Calculated properties

1. In2Ga3Al3N8 [Pm], Pm order with 60% unlike pairs: PET-OMat-S (machine-learned potential) energy of formation -0.7 eV per atom
2. Ni<sub>5</sub>Fe<sub>2</sub>Mn<sub>3</sub> [#123]: DFT-LDA (remark: doubtful: it includes the strain energy of another functional's geometry) energy of formation 0.2 eV per atom
3. Al<sub>2</sub>NP [#46]: GGA-PBEsol energy of formation -0.7 eV per atom
4. ordered GaAs<sub>0.4</sub>Sb<sub>0.6</sub> [#160], uniaxial strain ε = +3% along [0001]: GGA-PBE lattice constant a 4.251 Å, lattice constant c 53.76 Å, density 5.115 g/cm³, mean distance to the nearest neighbour 2.600 Å, shortest distance from As to its first shell of neighbours 2.525 Å, longest distance from As to its first shell of neighbours 2.581 Å
5. CdMnSeTe [#156]: WC net moment 1.2 μB per atom
6. manganese gallium nitride [#221], under biaxial strain of +0.5% in the (001) plane: DFT-LDA density of states within about 0.2 eV of the Fermi level 0.726 states/eV per atom, spin polarisation near the Fermi level -26.44 %, largest spin moment on one atom 0.992 μB [lab value: unstrained Mn3GaN (cubic, Pm-3m): ordered moment 2.34 μB (for Mn, 4.2 K)]
7. MoReO<sub>6</sub> [#127]: PET-OMat-S (machine-learned potential) (remark: without LO-TO splitting) top optical phonon 1009 cm⁻¹
8. Ag6InSn [P4/mmm]: DFT-LDA density of states within about 0.2 eV of the Fermi level 0.286 states/eV per atom
9. rutile HfO2 [P42/mnm]: GW (G0W0@PBE) theoretical band gap 5.5 eV [lab value: HfO2 (phase not stated): band gap 6.0 eV]
10. CoBa<sub>2</sub>Ge<sub>2</sub>O<sub>7</sub> [#113]: PBE+U net moment 0.0 μB per atom [lab value: saturation moment per atom 0.275 μB (in a saturating field, in the basal plane, 4 K, magnetization)]
11. GeBiSbS<sub>4</sub> [#160]: DFT-LDA energy of formation -0.4 eV per atom
12. orthorhombic arsenic, at 2 gigapascals: PBE+D3(BJ) density of states within about 0.4 eV of the Fermi level 0.148 states/eV per atom
13. ordered Cd<sub>0.5</sub>Zn<sub>0.5</sub>S [#156], under biaxial strain of +1% in the (0001) plane: Stillinger-Weber (force field) volume 22 Å³ per atom
14. Zn<sub>3</sub>As<sub>2</sub>O<sub>8</sub> [#15]: GGA-PBE density 4.058 g/cm³, mean distance to the nearest neighbour 1.774 Å, lattice constant a 8.648 Å, lattice constant b 5.896 Å, lattice constant c 15.79 Å, β of the conventional cell 105.5 ° [lab value: Zn3As2O8 (phase not stated): density 4.913 g/cm³ (288 K)]
15. Sr<sub>2</sub>KAsI<sub>2</sub> [#187]: PET-OMAD-S (machine-learned potential) (remark: without LO-TO splitting) top optical phonon 191 cm⁻¹
16. Sn<sub>2</sub>Mg<sub>3</sub>O<sub>5</sub> [#139]: SevenNet-l3i5 (machine-learned potential) (remark: doubtful: it relaxed to a cell whose proportions differ from the given one's by over 8%) energy of formation -1.8 eV per atom
17. TaTi4C5 [R-3m], -1.5% biaxial strain in the (0001) plane: GGA-PBEsol volume 10 Å³ per atom
18. Cd2Zn3S3Se2 [R3m], -3% uniaxial strain along [0001]: DFT-LDA theoretical band gap 1.5 eV
19. HfTaSe2Te2, sheet, +4% uniaxial strain along a shortest lattice vector: r2SCAN meta-GGA (remark: doubtful) work function 4.5 eV
20. Ag<sub>3</sub>Fe [#221]: GGA-PBEsol (remark: not the ground state) density of states within about 0.2 eV of the Fermi level 1.630 states/eV per atom, mean Fermi velocity 2.097 10⁵ m/s, spin polarisation near the Fermi level -79.27 %, largest spin moment on one atom 2.975 μB
21. K<sub>3</sub>Cl<sub>2</sub>Br [#71]: GGA-PBE lowest optical phonon at the zone centre (negative if imaginary) 64.08 cm⁻¹, mean electronic relative permittivity 2.358
22. Pd<sub>3</sub>NiGe<sub>4</sub> [#6], under biaxial strain of +1.2% in the (001) plane: GGA-PBE volume 16 Å³ per atom
23. BiAuSeTe [#156], at 2 gigapascals: SCAN density of states within about 0.2 eV of the Fermi level 0.205 states/eV per atom, mean Fermi velocity 3.167 10⁵ m/s
24. Heusler Co2MnGa [Fm-3m]: CHGNet 0.3.0 (machine-learned potential) shear modulus (Hill average) 44.74 GPa, Young's modulus (Hill average) 124.4 GPa, elastic constant C11 228.1 GPa, elastic constant C12 168.9 GPa, elastic constant C44 59.07 GPa, Poisson's ratio (Hill average) 0.390